DFT results

With DFT-PBEsol, we obtain for the (110) surface plane of rock-salt ScBi (12.6-Å-thick slab) a surface energy of 1.0 J/m^2.
With PBE+D3(BJ), we obtain for the (101) surface plane of tetragonal CuO [P42/mmc] (7.6-Å-thick slab) (remark: doubtful: it includes the strain energy of another functional's geometry) a surface energy of 1.0 J/m^2.
Calculations on the neutral point defect Al_Mg in cubic MgAl2S4 [Fd-3m] (28-atom simulation cell) with DFT-PBEsol yield a calculated width of the largest electronic gap close to EF of 2.227 eV and a calculated electronic gap between occupied and empty levels of 0.000 eV. Experimentally, MgAl2S4 (Pnma) has an optical gap of 4.33 eV (at 13 K, by optical absorption, on a single crystal).
Calculations on the (10-10) surface plane of wurtzite MgSe (11.0-Å-thick slab) with HSE06@PBE yield an electron affinity (EA) of 3.3 eV.
Calculations on Si2GeC [P-4m2] with GFN1-xTB (tight binding) yield a bulk modulus B of 125 GPa.
With DFT-PBE, we obtain for monoclinic MnFe2CoNi2 [P2/m] a lattice constant a of 4.167 angstrom, a lattice parameter b of 2.761 angstrom, a unit-cell edge length c of 6.238 angstrom, a theoretical density of 8.119 g cm⁻³, a ⟨dNN⟩ of 2.458 angstrom and an interaxial angle β in the conventional cell of 102.2 °.
With LDA+U, we obtain for the (11-20) surface plane of 2H delafossite CuInO2 (5.0-Å-thick slab) (remark: doubtful: it includes the strain energy of another functional's geometry) a surface energy of 1.3 J/m^2.
With PBE+D3(BJ), we obtain for the point defect P_Se in trigonal HfZrS3Se [P3m1] (sublattice concentration 1/4) a lattice constant a of 3.630 angstrom, a unit-cell edge length c of 11.49 angstrom, a mean dopant–neighbour distance over the 3 closest atoms of 2.575 angstrom and a change in average atomic volume of -2.036 %.
With PET-MAD-S 1.6 (machine-learned potential), we obtain for the (010) surface of Nb3CN2 [Amm2] (4.6 Å film) a surface energy of 3.0 J/m^2.
Calculations on the (001) surface plane of monoclinic LuGaO3 [C2/m] (6.0-Å-thick slab) with PBE+D3(BJ) yield an ionisation energy of 6.4 eV.
Calculations on an isolated sheet of monoclinic ordered Sb2Se1.5Te1.5 [C2/m] (2 ML) with r2SCAN+D4 yield an ionisation energy of 5.1 eV.
With DFT-PBEsol, we obtain for the point defect As_Si in tetragonal LaCu2Si2 [I4/mmm] (sublattice concentration 1/10) a substitution energy E_sub of -0.3 eV.
Calculations on Nb substituting for Ti in TiSiC2 [P63mc] (1 in 8) with PET-MAD-S 1.6 (machine-learned potential) yield a substitution energy E_sub of 0.6 eV.
Calculations on the (010) surface of FeCoB [Ima2] (10.0 Å film) with DFT-PBE yield a near-Fermi-level density of states (DOS, window half-width ≈ 0.2 eV) of 0.804 states/eV per atom, a spin polarization near the Fermi level of -40.30 % and a maximum site-projected spin moment of 2.785 Bohr magnetons.
With DFT-PBE, we obtain for rhombohedral ScIn6GaO12 [R3] (remark: doubtful: it includes the strain energy of another functional's geometry) a heat of formation of -1.8 eV atom⁻¹.
Calculations on the (100) surface plane of tetragonal PdF4 [I41md] (13.2-Å-thick slab) with DFT-PBE yield an electron affinity (EA) of 8.6 eV.
With DFT-PBE, we obtain for the (11-20) surface plane of trigonal HfWC [P3m1] (6.2-Å-thick slab) a calculated band-gap energy of 0.0 eV.
With DFT (r2SCAN), we obtain for monoclinic SiGe2N4 [P21/m] a static dielectric constant κ of 9.
With DFT-PBEsol, we obtain for the (101) surface of ThCr2Si2-type BaRh2As2 [I4/mmm] (3.8 Å film) a surface energy of 1.1 J/m^2.
Calculations on the (10-10) surface plane of trigonal MgCd2Zn3O6 [P31m] (5.1-Å-thick slab) with DFT (r2SCAN) yield a ⟨dNN⟩ of 1.938 angstrom, a film thickness (nucleus to nucleus) of 3.281 angstrom and a shortest interatomic distance of 1.862 angstrom.
Calculations on the (110) surface plane of tetragonal PtNiGeSi [P4mm] (7.1-Å-thick slab) with DFT-PBEsol yield a ⟨dNN⟩ of 2.358 angstrom, a film thickness (nucleus to nucleus) of 5.008 angstrom and a shortest interatomic distance of 2.290 angstrom.
With vdW-DF-cx, we obtain for the (11-20) surface plane of hexagonal ordered TiSe0.5S0.5 [P-6m2] (9.8-Å-thick slab) a near-Fermi-level density of states (DOS, window half-width ≈ 0.2 eV) of 0.794 states/eV per atom.
Calculations on the (100) surface of Pt2GeSi [Pmn21] (3.6 Å film) with PBEsol+SOC yield a near-Fermi-level density of states (DOS, window half-width ≈ 0.2 eV) of 0.562 states/eV per atom.
With PBE+D3, we obtain for an isolated sheet of Sb2TeSe2 an ionisation energy of 5.1 eV.
With DFT (r2SCAN), we obtain for monoclinic Li2GaAlO4 [C2/m] a directional harmonic mean hole mass ⟨1/mh*⟩⁻¹ of 1.196 m0.
Calculations on the (10-10) surface plane of C14 ZrAl2 [P63/mmc] (13.7-Å-thick slab) with DFT-PBE yield a ⟨dNN⟩ of 2.758 angstrom, a film thickness (nucleus to nucleus) of 12.68 angstrom and a shortest interatomic distance of 2.486 angstrom.
With PET-OMat-S (machine-learned potential), we obtain for the neutral point defect V_C in trigonal Nb2C [P-3m1] (biaxially strained by -1% in the (0001) plane, supercell of 27 atoms, niobium-rich) an E_f of 0.9 eV.
Calculations on the neutral point defect V_N (next to 3 Hf and 1 Zr) in a sheet of HfZrN2Cl2 (24-atom simulation cell) with DFT-PBEsol (remark: doubtful) yield a total spin magnetic moment of the cell of 0.086 Bohr magnetons and a maximum site-projected spin moment of 0.008 Bohr magnetons.
With DFT-PBE, we obtain for the neutral point defect V_Te in orthorhombic CsTeSeO6 [Imma] (relative to the pure elements, supercell of 36 atoms) (remark: doubtful) an E_f of 8.2 eV.
Calculations on the point defect Se_Sb (next to 1 Al and 3 Ga) in trigonal GaAl2AsSb2 [P3m1] (sublattice concentration 1/8) with DFT-PBE yield a lattice constant a of 4.292 angstrom, a unit-cell edge length c of 10.43 angstrom, a mean dopant–neighbour distance over the 4 closest atoms of 2.630 angstrom and a change in average atomic volume of -0.415 %.
Calculations on the point defect Al_In in cubic Fe3InC [Pm-3m] (12.5% Al doping) with WC yield a near-Fermi-level density of states (DOS, window half-width ≈ 0.4 eV) of 0.999 states/eV per atom, a spin polarization near the Fermi level of -39.41 %, a total spin magnetic moment of the cell of 24.93 Bohr magnetons and a maximum site-projected spin moment of 1.110 Bohr magnetons.
With PBEsol+D3(BJ), we obtain for the point defect F_O in α-quartz SiO2 [P3221] (sublattice concentration 1/18) (remark: doubtful: it includes the strain energy of another functional's geometry) a substitution energy E_sub of 2.8 eV.